Computed values

Compound & Symmetry & Case & observed & Functional & Remark & Result \\
\hline
B1 HfN & - & - & shear modulus 141 GPa (isotropic average), Young's modulus 420 GPa (ceramic, 298 K, 5% porosity), C11 679 GPa (295 K, neutron scattering), C12 119 GPa (rock salt) & PBEsol & - & density of states within about 0.2 eV of the Fermi level 0.300 states/eV per atom; mean Fermi velocity 11.01 10⁵ m/s; shear modulus (Hill average) 171.2 GPa; Young's modulus (Hill average) 429.6 GPa; elastic constant C11 650.3 GPa; elastic constant C12 112.6 GPa \\
tetragonal ZrVN & P4/nmm, #129 & on the lattice of TaVN & - & PBE & - & density of states within about 0.2 eV of the Fermi level 0.446 states/eV per atom \\
tetragonal NaAlGa & P4/nmm, #129 & on the lattice of NaAlSi & - & r2SCAN & - & density of states within about 0.2 eV of the Fermi level 0.376 states/eV per atom \\
tetragonal ZrVC2 & P4/mmm, #123 & - & - & PBEsol & - & density of states within about 0.2 eV of the Fermi level 0.469 states/eV per atom; mean Fermi velocity 4.042 10⁵ m/s; shear modulus (Hill average) 182.2 GPa; Young's modulus (Hill average) 442.8 GPa; elastic constant C11 491.2 GPa; elastic constant C12 168.1 GPa \\
CsCl-type RuAl & - & - & - & r2SCAN & - & density of states within about 0.2 eV of the Fermi level 0.763 states/eV per atom; mean Fermi velocity 5.758 10⁵ m/s; Drude plasma energy (mean over directions) 7.999 eV; resistivity times mean free path, ρλ (mean over directions) 5.612 10⁻¹⁶ Ω m² \\
orthorhombic TiW3 & Cmmm, #65 & - & - & PBEsol & - & density of states within about 0.2 eV of the Fermi level 0.765 states/eV per atom; mean Fermi velocity 4.740 10⁵ m/s; Drude plasma energy (mean over directions) 6.564 eV; resistivity times mean free path, ρλ (mean over directions) 7.506 10⁻¹⁶ Ω m² \\
fcc Ca & Fm-3m & - & - & optB88-vdW & - & density of states within about 0.2 eV of the Fermi level 1.231 states/eV per atom; mean Fermi velocity 3.334 10⁵ m/s; Drude plasma energy (mean over directions) 3.842 eV; resistivity times mean free path, ρλ (mean over directions) 12.14 10⁻¹⁶ Ω m² \\
NiCu3 & P4/mmm & - & - & PBE & - & density of states within about 0.2 eV of the Fermi level 0.548 states/eV per atom; mean Fermi velocity 5.111 10⁵ m/s \\
tetragonal TiRuNiAl & P4mm, #99 & - & - & AM05 & - & density of states within about 0.2 eV of the Fermi level 0.367 states/eV per atom; mean Fermi velocity 3.894 10⁵ m/s \\
Pt3Cu & P-6m2 & - & - & PBE & - & density of states within about 0.2 eV of the Fermi level 1.151 states/eV per atom; mean Fermi velocity 4.184 10⁵ m/s \\
cubic NaAu & Fd-3m, #227 & on the lattice of NaIn & - & PBE & - & density of states within about 0.2 eV of the Fermi level 0.350 states/eV per atom; mean Fermi velocity 6.498 10⁵ m/s \\
rock-salt HfB & Fm-3m & - & - & r2SCAN & - & density of states within about 0.2 eV of the Fermi level 0.514 states/eV per atom; mean Fermi velocity 7.325 10⁵ m/s; Drude plasma energy (mean over directions) 7.342 eV; resistivity times mean free path, ρλ (mean over directions) 6.965 10⁻¹⁶ Ω m² \\
tetragonal TaTiWC3 & I4mm, #107 & - & - & r2SCAN & - & density of states within about 0.2 eV of the Fermi level 0.295 states/eV per atom \\
Pd3Pb & Pm-3m & - & - & r2SCAN & doubtful: the average over energy may be far from the value at the Fermi level itself, and can even change the other way & density of states within about 0.2 eV of the Fermi level 0.334 states/eV per atom \\
C15 YIr2 & Fd-3m & - & - & optB86b-vdW & - & density of states within about 0.2 eV of the Fermi level 0.608 states/eV per atom \\
AuIn2 & Fm-3m & -3% biaxial strain in the (001) plane, other dimensions held & - & PBEsol+D3(BJ) & - & density of states within about 0.2 eV of the Fermi level 0.283 states/eV per atom; mean Fermi velocity 12.74 10⁵ m/s; mean in-plane stress, positive in tension -6.830 GPa \\
trigonal CaZn2Sb2 & P-3m1, #164 & -1% biaxial strain in the (0001) plane & - & AM05 & - & density of states within about 0.2 eV of the Fermi level 0.032 states/eV per atom \\
hexagonal close-packed Y & - & - & - & PBEsol & - & density of states within about 0.2 eV of the Fermi level 1.947 states/eV per atom; mean Fermi velocity 2.589 10⁵ m/s; Drude plasma energy (mean over directions) 4.121 eV; Drude plasma energy (in the basal plane) 3.478 eV; Drude plasma energy (along c) 5.173 eV; resistivity times mean free path, ρλ (mean over directions) 9.939 10⁻¹⁶ Ω m² \\
A15 V3Ir & Pm-3n, #223 & - & - & PBEsol & - & density of states within about 0.2 eV of the Fermi level 0.686 states/eV per atom \\
PdAuGaSb & P3m1 & on the lattice of PdAuSnSb & - & PBE & - & density of states within about 0.2 eV of the Fermi level 0.473 states/eV per atom; mean Fermi velocity 6.625 10⁵ m/s \\
tetragonal RuGe2 & I4/mmm, #139 & - & - & r2SCAN & - & density of states within about 0.2 eV of the Fermi level 0.691 states/eV per atom; mean Fermi velocity 4.695 10⁵ m/s; spin polarisation near the Fermi level -38.55 %; largest spin moment on one atom 0.743 μB \\
cubic CdSe & Fm-3m, #225 & - & - & PBE & doubtful & density of states within about 0.2 eV of the Fermi level 0.172 states/eV per atom \\
trigonal NbVC & P3m1, #156 & - & - & SCAN & - & density of states within about 0.2 eV of the Fermi level 0.413 states/eV per atom; mean Fermi velocity 2.619 10⁵ m/s \\
tetragonal Ti2Cd & I4/mmm, #139 & -0.8% biaxial strain in the (001) plane & - & PBEsol & - & density of states within about 0.2 eV of the Fermi level 0.608 states/eV per atom; mean Fermi velocity 2.996 10⁵ m/s; Drude plasma energy (mean over directions) 3.510 eV; Drude plasma energy (in the basal plane) 3.660 eV; Drude plasma energy (along c) 3.190 eV; resistivity times mean free path, ρλ (mean over directions) 15.85 10⁻¹⁶ Ω m² \\